First-principles data

* C4 Nb1 Ta3 in Pmmm, Nb_Ta^× (site 1 of 2), 32-site supercell: DFT (PBEsol) density of states within about 0.4 eV of the Fermi level 0.324 states/eV per atom
* Al1 Ga2 In1 O6 in R3, Ge_Ga (site 2 of 2), 1-in-8 replacement: RPBE (remark: doubtful: it includes the strain energy of another functional's geometry) substitution energy 1.79 eV
* Au1 Pd1 Sn8 in C2, H_i^×, vs. pure elements, 30 atoms/cell: DFT (r2SCAN) (remark: doubtful: it includes the strain energy of another functional's geometry) formation energy 0.55 eV
* titanium(IV) sulfide in P-3m1: r2SCAN+rVV10 formation energy -1.60 eV per atom; vs measured: formation enthalpy -426.9 kJ/mol (powder, combustion calorimetry)
* Al3 C3 In1 in P-6m2, N_C (5-fold site), 8.33% N doping: DFT (LDA) lattice constant a 3.362 Å, lattice constant c 9.370 Å, mean distance from the doped site to its 5 nearest neighbours 2.045 Å, change in volume per atom -1.154 %
* Ge5 Si2 Sn1 in R3m, V_Ge^× (site 2 of 5), vs. pure elements, 32 atoms/cell: PET-OMat-S (machine-learned potential) formation energy 2.37 eV
* As1 Ga1 In2 P2 in P3m1, (11-20) slab, d_slab = 4.1 Å: DFT (PBEsol) ionization energy 5.37 eV
* cadmium(II) chloride in R-3m, 2D sheet, 4-layer: vdW-DF-cx electron affinity 4.15 eV
* Co2GeSi in P21, (100) surface, 13.6 Å film: DFT (PBEsol) (remark: doubtful: it includes the strain energy of another functional's geometry) surface energy 1.80 J/m²
* FeNiSi4 in R-3m: DFT (LDA) lowest optical phonon at the zone centre (negative if imaginary) 115.4 cm⁻¹
* Ge1 Se2 Sn1, 2D sheet: PET-OMat-S (machine-learned potential) energy of mixing from GeSe and SnSe as such sheets 4.862 meV/atom
* Bi1 S1 Sb1 Te2, 2D sheet: DFT (r2SCAN) formation energy -0.24 eV per atom
* AlB2-type HfB2 in P6/mmm, (11-20) surface, 7.8 Å film: DFT (LDA) density of states within about 0.2 eV of the Fermi level 0.463 states/eV per atom
* hafnium dioxide, thin (001)-oriented layer, thickness of about 10 Å, with substitution of the outermost O by Se: DFT (r2SCAN) electron affinity 4.28 eV
* TaW2MoS8 in P3m1, neutral Ta interstitial, 36-atom cell, from the pure elements: PBE+D3(BJ) formation energy 2.34 eV
* B20 ruthenium monosilicide, (001) slab, d_slab = 7.0 Å: HSEsol (remark: doubtful: the k-mesh, or the interpolation on it, may be too coarse) work function 4.84 eV
* Pb1 S1 Se1 Sn1 in R3m, (11-20) slab, d_slab = 8.4 Å: PBE0@PBE electron affinity 3.04 eV
* Si6 Ta2 W1 in C222, (001) slab, d_slab = 6.6 Å: DFT (PBE) surface energy 2.23 J/m²
* Mo1 W4 in Fmmm, (010) slab, d_slab = 4.5 Å: DFT (PBE) work function 4.57 eV
* Al1 In1 K2 Te4 in I-42m: DFT (PBEsol) density 4.688 g/cm³, mean distance to the nearest neighbour 2.905 Å, lattice constant a 8.534 Å, lattice constant c 7.105 Å, mean distance from In to its 4 nearest neighbours 2.814 Å, mean distance from Al to its 4 nearest neighbours 2.664 Å
* In1 Na2 Pb1 in P63/mmc: DFT (PBE) density of states within about 0.4 eV of the Fermi level 0.453 states/eV per atom
* Nb1 O5 Ta1 in P21/m, (010) slab, d_slab = 9.6 Å: HSE06@PBE ionization energy 7.35 eV
* Si5Ge3 in P-43m, In substituting for Si (next to 4 Si), 20% In: DFT (r2SCAN) lattice constant a 5.669 Å, mean distance from the doped site to its 4 nearest neighbours 2.540 Å, change in volume per atom 8.529 %
* boric oxide in R-3c, 2D sheet, number of layers: 1: r2SCAN+rVV10 mean distance to the nearest neighbour 1.366 Å, height between the outermost atoms 0.000 Å, lattice constant a 4.372 Å
* Hf1 Si6 Ta2 in C222, (001) slab, d_slab = 6.6 Å: DFT (PBEsol) computed band gap 0.00 eV
* Ga4 N1 P3 in P-43m: PBEsol+D3(BJ) (remark: doubtful: it includes the strain energy of another functional's geometry) energy of mixing from GaN and GaP in the F-43m structure 151.6 meV/atom
* B1 indium(III) nitride: WC (remark: doubtful) density of states within about 0.2 eV of the Fermi level 0.009 states/eV per atom
* Ga2AlAs3 in P3m1, (11-20) surface, 8.0 Å film: DFT (PBEsol) electron affinity 4.16 eV
* delafossite CuRhO2 in R-3m, (11-20) slab, d_slab = 7.7 Å: DFT (PBEsol) computed band gap 0.00 eV; vs measured: CuRhO2 (R-3m): optical gap 1.9 eV (roughly, at an unstated temperature, by diffuse reflectance, on a powder)
* InGaN2 in P3m1: DFT (PBEsol) lattice constant a 3.350 Å, lattice constant c 16.48 Å
* Ge1 Mg2 N4 Si1 in Pc: SevenNet-l3i5+D3(BJ) (machine-learned potential) bulk modulus 165 GPa
* Ga1 N4 Sc3 in C2/m: DFT (r2SCAN) computed band gap 0.98 eV